Computed values

formula	symmetry	case	method	remark	result	experiment
Heusler SnCuRh$_{2}$(110)	Fm$\bar{3}$m, No. 225	film thickness 4.3 Å	HSE06	-	calculated band-gap energy 0.0 eV	-
Al2O3	Pm	F substituting for O (site 8 of 9), 1 in 18	r²SCAN	-	calculated max. energy gap near E$_{F}$ 4.031 eV; calculated occupied-unoccupied gap 0.000 eV	undoped Al2O3 (α, R-3c): band gap = 8.7 eV (single crystal)
tetragonal Al$_{2}$La$_{3}$	P4/mbm, No. 127	substitutional Ca on the La site (6-fold site), 1 in every 18 substituted	HSE06	doubtful: it includes the strain energy of another functional's geometry	substitutional energy 0.5 eV	-
orthorhombic Ga$_{2}$IrO$_{6}$(010)	Pnnm, No. 58	film thickness 10.3 Å	HSE06	doubtful: it includes the strain energy of another functional's geometry	surface energy 1.2 J/m2	-
monoclinic V$_{2}$Ga$_{2}$O$_{7}$(010)	C2/m, No. 12	film thickness 8.5 Å	r²SCAN+rVV10	-	largest atomic spin magnetic moment 0.830 μB	-
monoclinic TlPO$_{3}$(001)	P2$_{1}$/c, No. 14	film thickness 12.1 Å	SevenNet-0 (machine-learned potential)	-	surface energy 0.1 J/m2	-
tetragonal CoRuCaSi$_{2}$(100)	I$\bar{4}$m2, No. 119	film thickness 6.0 Å	HSEsol	doubtful: it includes the strain energy of another functional's geometry	surface energy 2.2 J/m2	-
CaSnO3	R-3	-	r²SCAN50	-	calculated max. energy gap near E$_{F}$ 8.127 eV; calculated occupied-unoccupied gap 8.127 eV	band gap = 4.4 eV (powder, optical absorption)
tetragonal InRh$_{3}$	I4/mmm, No. 139	substitutional Ni on the Rh site (site 2 of 2), dopant: Ni, 6.67%	N12	-	density of states within about 0.4 eV of the Fermi energy 1.096 states/eV per atom	-
rhombohedral RuLi$_{4}$H$_{6}$	R$\bar{3}$c, No. 167	-	HSE06	-	lattice parameter along the a axis 8.082 Å; c lattice constant 9.879 Å	-
orthorhombic Al$_{2}$Ga$_{6}$As$_{7}$Sb	Pmm2, No. 25	neutral vacancy on the As sublattice (site 2 of 4), supercell size: 32 atoms	DD-PBE0	-	calculated max. energy gap near E$_{F}$ 0.405 eV; calculated occupied-unoccupied gap 0.000 eV	-
orthorhombic SnCd$_{2}$Pd$_{3}$Gd$_{3}$	Amm2, No. 38	-	r²SCAN	-	magnetic moment per atom 2.5 μB/atom	-
hexagonal InY$_{3}$N$_{2}$	P6$_{3}$/mmc, No. 194	substitutional Gd on the Y site (6-fold site), 1 in every 18 substituted	PBEsol	-	substitutional energy 0.2 eV	-
tetragonal CuBaGe$_{3}$(100)	I4mm, No. 107	film thickness 6.8 Å	r²SCAN+SOC	doubtful	density of states within about 0.2 eV of the Fermi energy 0.470 states/eV per atom	-
Al2S2ClBr	Cm	Se substituting for S (site 2 of 2), 1 in 12	LDA	doubtful: it includes the strain energy of another functional's geometry	substitutional energy 0.6 eV	-
thortveitite-type In$_{2}$Si$_{2}$O$_{7}$	-	substitutional Pd on the In site, 1 in every 6 substituted	LDA	doubtful: it includes the strain energy of another functional's geometry	substitutional energy 4.7 eV	-
orthorhombic NbScB$_{3}$(001)	Cmcm, No. 63	film thickness 6.2 Å	PBEsol	-	work function φ 3.8 eV	-
monoclinic Sn$_{4}$V$_{6}$Zr	C2/m, No. 12	neutral vacancy on the Sn sublattice (12-fold site), supercell size: 33 atoms	SCAN+rVV10	-	density of states within about 0.4 eV of the Fermi energy 0.657 states/eV per atom	-
Pd3AuBi2Sb6	R-3	Sn substituting for Bi, 1 in 8	r²SCAN	-	density of states within about 0.4 eV of the Fermi energy 0.385 states/eV per atom	-
monoclinic TiZr$_{2}$Se$_{3}$Te$_{3}$	Cm, No. 8	2D sheet, 2 layers thick	rVV10	-	cleaving energy 0.4 J/m2	-
RbNaO	P4/nmm	(100) surface, 10.1 Å film	PBEsol	-	surface energy 0.4 J/m2	-
CaZnAsCl	-	Te substituting for Cl in a sheet, 1 in 8	r²SCAN	doubtful: the moment doesn't fit the electron count, so bands are partly filled on this k-mesh	total magnetic moment per cell 0.556 μB; largest atomic spin magnetic moment 0.124 μB	-
rhombohedral Al$_{3}$Cu$_{4}$	R3, No. 146	-	r²SCAN+SOC	-	calculated band-gap energy 0.0 eV	Al3Cu4 (monoclinic): band gap = 0 eV (metallic, no gap)
orthorhombic NiSi	Pmmn, No. 59	substitutional In on the Si site, 1 in every 16 substituted	r²SCAN+SOC	doubtful: it includes the strain energy of another functional's geometry	substitutional energy 1.5 eV	-
orthorhombic CaLiSb	Pnma, No. 62	-	PBEsol	-	cell volume per atom 24 A^3/atom	-
scheelite-type CrSrO$_{4}$(001)	-	film thickness 9.2 Å	HSE06	-	conduction band minimum below the vacuum level 4.1 eV	-
monoclinic Si(110)	C2/m, No. 12	10.8-Å-thick slab passivated with hydrogen	HSE06	-	calculated band-gap energy 2.5 eV	bulk Si (cubic, Fd-3m): band gap = 1.11 eV
SrLaCo	Cmcm	(001) surface, 9.8 Å film	PBEsol	-	density of states within about 0.2 eV of the Fermi energy 0.984 states/eV per atom	-
MgIn3Sn2	Cmmm	(010) surface, 21.4 Å film	HSE06	-	calculated band-gap energy 0.0 eV	-
orthorhombic NiTi$_{4}$C$_{2}$	Cmcm, No. 63	-	PBEsol	-	density of states within about 0.4 eV of the Fermi energy 0.600 states/eV per atom	-
Ba6IrO2	C2/m	La substituting for Ba (next to 3 O), 1 in 18	r²SCAN+SOC	-	density of states within about 0.4 eV of the Fermi energy 0.684 states/eV per atom	-
monoclinic Pb$_{2}$SrO$_{2}$Cl$_{2}$	C2/m, No. 12	-	r²SCAN+rVV10	-	mean layer spacing 6.393 Å	-